With HSE06@PBE, we obtain for a sheet of Sn2Pt2S3Se5 (Pm) (1 layer) (remark: doubtful) an electron affinity of 4.33 eV.
Calculations on tin silicide (Sn₃Si₅) (P4̄3m, cubic) with DFT (PBEsol) yield a lattice constant a of 5.849 Å, a density of 4.121 g/cm³, a mean distance to the nearest neighbour of 2.468 Å and a mean distance from Sn to its 4 nearest neighbours of 2.580 Å.
Calculations on a neutral selenium-on-sulfur antisite defect (Se_S) in GaIn₃Se₃S (P3m1, trigonal) (pure-element reservoirs, 32-atom supercell) with r2SCAN+D3(BJ)-ATM (remark: doubtful: it includes the strain energy of another functional's geometry) yield a formation energy of 0.20 eV.
With PBE+D3(BJ), we obtain for Hf₃SSe₂Te₃ (Cm, monoclinic) a mean spacing of the layers of 6.340 Å.
Calculations on indium gallium selenide (In₃GaSe₄) (Pm, monoclinic) with PBE+D3 yield a hole mass (harmonic mean over directions) of 0.115 m_e.
Calculations on manganese substituting for vanadium (Mn_V) in Heusler SnCo₂V (on 1 of 8 sublattice sites) with DFT (PBE) yield a lattice constant a of 6.015 Å, a mean distance from the doped site to its 8 nearest neighbours of 2.633 Å and a change in volume per atom of -0.071 %.
When GeSe (Pnma) is measured, the electron affinity is 4.27 eV (ionisation energy less the band gap). With DFT-LDA, we obtain for a 2D sheet of orthorhombic germanium(II) selenide (layer count 2) an electron affinity of 3.73 eV.
Calculations on boron substituting for nitrogen (B_N) in Zr₂CN (Pmmm, orthorhombic) (in-plane biaxial strain of +3%, (100) orientation (pseudocubic {110}), 1-in-8 substitution) with DFT (PBE) yield a density of states within about 0.4 eV of the Fermi level of 0.230 states/eV per atom.
Calculations on aluminum indium nitride (AlIn₃N₄) (P4̄3m, cubic) with DFT (PBEsol) yield a shear modulus (Hill average) of 64.61 GPa, a Young's modulus (Hill average) of 169.6 GPa, an energy of mixing from InN and AlN in the F-43m structure of 32.76 meV/atom, a Poisson's ratio (Hill average) of 0.312, a Vickers hardness (empirical estimate) of 9.756 GPa and a longitudinal speed of sound in a polycrystal of 6.125 km/s.
With DFT (PBE), we obtain for NbTa₅C₂N₄ (Imm2, orthorhombic) a density of 12.66 g/cm³, a mean distance to the nearest neighbour of 2.104 Å, a lattice constant a of 5.869 Å, a lattice constant b of 9.228 Å, a lattice constant c of 5.221 Å and a mean distance from Ta to its 3 nearest neighbours of 2.163 Å.
Calculations on bismuth substituting for tin (Bi_Sn) in SnSi₂Ge₃ (P3m1, trigonal) (on 1 of 4 sublattice sites) with r2SCAN meta-GGA (remark: doubtful: it includes the strain energy of another functional's geometry) yield a substitution energy of 1.12 eV.
With DFT (PBEsol), we obtain for hafnium substituting for titanium (Hf_Ti) in TiSiC₂ (R3m, rhombohedral) (-1% biaxial strain in the (0001) plane (indexed on the ordered cell), 1 in 16) a substitution energy of 0.34 eV.
With DFT (PBEsol), we obtain for arsenic substituting for selenium (As_Se) (next to 2 Be and 2 Cd) in beryllium cadmium mercury selenide (BeCd₂HgSe₄) (Pmm2, orthorhombic) (on 1 of 16 sublattice sites) a lattice constant a of 4.075 Å, a lattice constant b of 8.203 Å, a lattice constant c of 5.973 Å, a mean distance from the doped site to its 4 nearest neighbours of 2.431 Å and a change in volume per atom of -0.409 %.
Calculations on Pt₆STe₅ (Cm, monoclinic) with PET-MAD-S 1.6 (machine-learned potential) yield a formation energy of -0.37 eV per atom.
With DFT (PBE), we obtain for the (0001) facet of corundum-type gallium sesquioxide (6.8-Å-thick slab) an ionization potential of 7.07 eV.
With DFT (PBE), we obtain for a (001) surface slab of In (indium metal) (≈7-Å-thick layer) a work function of 4.08 eV.
With MACE-MPA-0 (machine-learned potential), we obtain for gallium aluminum phosphide (Ga₂AlP₃) (Cc, monoclinic) a formation energy of -0.49 eV per atom.
Calculations on a neutral C-on-Si antisite in C3Si (P-4m2) (under +1% of biaxial strain in the (001) plane, 32-atom cell, Si-rich) with DFT (PBEsol) yield a formation energy of 0.13 eV.
Calculations on the (100) surface of KLaHf2O6 (I-42m) (11.4 Å film) with DFT (PBE) (remark: doubtful: it includes the strain energy of another functional's geometry) yield a surface energy of 1.12 J/m².
Calculations on GaInPAs (P3m1, trigonal) with DFT (PBE) yield a lattice constant a of 4.118 Å, a lattice constant c of 6.837 Å, a density of 4.803 g/cm³, a mean distance to the nearest neighbour of 2.509 Å and a mean distance from Ga to its 4 nearest neighbours of 2.485 Å.
Calculations on the (112̄0) facet of tungsten molybdenum nitride (WMoN₂) (P3m1, trigonal) (8.8-Å-thick slab) with DFT (PBEsol) yield a density of states within about 0.2 eV of the Fermi level of 0.564 states/eV per atom.
Calculations on iron substituting for nickel (Fe_Ni) in niobium nickel silicide (NbNiSi) (F4̄3m, cubic) (on 1 of 8 sublattice sites) with rVV10 (remark: doubtful: it includes the strain energy of another functional's geometry) yield a substitution energy of -1.08 eV.
As measured, bulk AgGaS2 (I-42d) has a band gap of 2.73 eV (direct). Calculations on the (110) facet of chalcopyrite silver gallium disulfide (I4̄2d, tetragonal) (5.9-Å-thick slab) with AM05 yield a calculated smallest direct gap of 1.714 eV.
Calculations on chromium niobium carbide (CrNbC₂) (P6̄m2, hexagonal) with DFT (PBEsol) yield a density of states within about 0.2 eV of the Fermi level of 0.584 states/eV per atom and a mean Fermi velocity of 3.010 10⁵ m/s.
With r2SCAN meta-GGA, we obtain for the (112̄0) facet of hafnium tungsten carbide (HfWC) (P3m1, trigonal) (6.2-Å-thick slab) a work function of 3.41 eV.
Calculations on a neutral barium-site vacancy (V_Ba) in barium zirconium hafnium oxide (Ba₂ZrHfO₆) (P4/mmm, tetragonal) (30-site supercell) with PBE+rVV10L (remark: doubtful) yield a net spin moment of the cell of 0.495 μB and a largest spin moment on one atom of 0.049 μB.
With WC, we obtain for the (100) facet of Pt-Cu compound PtCu₂ (P2₁/m, monoclinic) (8.9-Å-thick slab) (remark: doubtful: it includes the strain energy of another functional's geometry) a surface energy of 2.00 J/m².
With rev-vdW-DF2, we obtain for Rh substituting for Pt in PtSeTe (P3m1) (1 in 9) a density of states within about 0.4 eV of the Fermi level of 0.293 states/eV per atom.
With RPBE, we obtain for a neutral sulfur-on-selenium antisite defect (S_Se) in a sheet of Mo₃Se₂S₄ (36-site supercell) (remark: doubtful) an electron affinity of 3.99 eV.
Calculations on LiAlS2 (I-42d) with PET-OMAD-S (machine-learned potential) yield a volume of 19.5 Å³ per atom.
With DFT (PBE), we obtain for scandium aluminum indium nitride (Sc₄AlInN₆) (Cm, monoclinic) (remark: doubtful: it includes the strain energy of another functional's geometry) a formation energy of -1.33 eV per atom.
Calculations on the (010) facet of orthorhombic zinc monoarsenide (11.0-Å-thick slab) with vdW-DF2 yield an ionization potential of 4.98 eV.